Simulation summary

VSnSe4, sheet
functional: DFT-PBE
density of states within about 0.2 eV of the Fermi level: 0.470 states/eV per atom

CoMo₂S₄ (C2/m), biaxially strained by +2% in the (010) plane, cell otherwise fixed
functional: DFT-PBE
calculated band gap: 0.00 eV

Bi₂Rb (Fd3̄m)
functional: SevenNet-l3i5 (machine-learned potential)
energy of formation: -0.30 eV/atom

AlIn₄Sb₅ (Imm2), strained +3.38% in shear between [100] and [001]
functional: DFT-PBEsol
energy relative to the unstrained cell: 3.292 meV/atom
shear stress: 0.951 GPa

C₄Ta₃W (C2/c)
functional: DFT-PBE
density of states within about 0.4 eV of the Fermi level: 0.320 states/eV per atom

LuO₇YZr₂ (Imma)
functional: MACE-MPA-0 (machine-learned potential)
volume: 13.3 Å³/atom

Hf2ZrTiO8 (I-42m), +1.6% uniaxial strain along [100], other dimensions held
functional: DFT-PBE
mean electron mass: 2.67 m_e

antifluorite K₂Te, under 2 GPa
functional: DFT-PBEsol
volume: 39.7 Å³/atom
experimental value: K2Te (Fm-3m) at ambient pressure: volume 46.50 Å³/atom (diffraction)

AgAl₂Co (P4/mmm)
functional: DFT (r2SCAN)
density of states within about 0.2 eV of the Fermi level: 0.224 states/eV per atom
mean Fermi velocity: 9.092 10⁵ m/s
spin polarisation near the Fermi level: 18.66 %
largest spin moment on one atom: 0.780 μB

Na₉Si₄ (Cmcm)
functional: PET-OMat-S (machine-learned potential)
energy of formation: 0.07 eV/atom

HfO₆SnZn₂ (R3), under 4 GPa
functional: DFT-PBEsol
remark: doubtful
hole mass (harmonic mean over directions): 4.103 m_e

NaInTe2 (I4/mcm)
functional: DFT (r2SCAN)
remark: without LO-TO splitting
top optical phonon: 192 cm-1